La3MnAs3O (R3m) was studied in r2SCAN meta-GGA, where its modulus of rigidity (G) equals 41 GPa and its E equals 104 GPa.

Sn₂Pd (Pa-3) was studied in r2SCAN meta-GGA, where its total magnetic moment per atom equals 0.00 μ_B/atom.

RuDyB₂ (Pnma) was studied in DFT (PBE), where its modulus of rigidity (G) equals 109.4 GPa and its E equals 274 GPa.

Within G0W0 from r²SCAN, AuBa₂N (R-3m) (start: r²SCAN) is found to have a lowest direct QP gap from one-shot GW starting from r2SCAN of 0.99 eV and a direct QP gap minus fundamental QP gap (G_0W_0 from r2SCAN) of 0.04 eV.

Rh₂CaO₄ (Pnma) was studied in HSE06 hybrid DFT, where its calculated smallest valence-to-conduction band separation at the same k-point equals 2.80 eV and its ρ equals 6.87 g cm⁻³.

TlTaO3 (R3m) was studied in HSE06 hybrid DFT, where its calculated smallest valence-to-conduction band separation at the same k-point equals 2.26 eV.

Within r2SCAN meta-GGA, Li6SiS4I2 (P1) is found to have an energy relative to the most stable decomposition products of 29 meV atom⁻¹.

WIBr₂ (Cmcm) was studied in r²SCAN+U+rVV10, where its maximum altermagnetic splitting ΔE_max equals 0.17 eV, its average AM spin splitting equals 0.032 eV and its E(lowest non-altermagnetic order) − E(lowest altermagnetic order) equals -0.2 meV per magnetic atom.

Be₁₁C₄N₂ (I4/mmm) was studied in r2SCAN meta-GGA, where its volume per atom equals 7.3 Å³ per atom.

Co6Ni16Si7 (I4/mmm) was studied in r2SCAN meta-GGA, where its ρ equals 7.62 g cm⁻³, its energy relative to the most stable decomposition products equals 112 meV atom⁻¹, its cohesive energy (E_coh) equals 4.95 eV atom⁻¹ and its density of states at the Fermi energy equals 0.63 per eV per atom.

Within DFT (PBE), CrCuS₂ (R3m) is found to have a maximum local magnetic moment of 2.53 Bohr magnetons, a μ_0M_s of 0.00 T and a FM stabilisation energy against the most favourable competing order of -25 meV per magnetic atom. In experiments on it, the ordered moment is 2.37 μB (for Cr, by neutron diffraction).

Within r2SCAN meta-GGA, Ru₃Mo₃H₄ (P3m1) is found to have an E_f of -0.03 eV atom⁻¹.

MnO₂ (R-3m) was studied in DFT (PBE), where its E_f equals -1.64 eV atom⁻¹. Measurements on MnO2 (β, P42/mnm) find a formation enthalpy of -520 kJ/mol (298.15 K).

ordered PtCd₀.₅Zn₀.₅ (P4/mmm) was studied in r2SCAN meta-GGA, where its E_f equals -0.53 eV atom⁻¹.

Within r²SCANh, MgYKCl₆ (P312) is found to have an E_f of -2.38 eV atom⁻¹.

Ag3VO4 (C2/c) was studied in r²SCAN+rVV10, where its ρ equals 6.46 g cm⁻³, its energy relative to the most stable decomposition products equals -38 meV atom⁻¹ and its cohesive energy (E_coh) equals 4.50 eV atom⁻¹.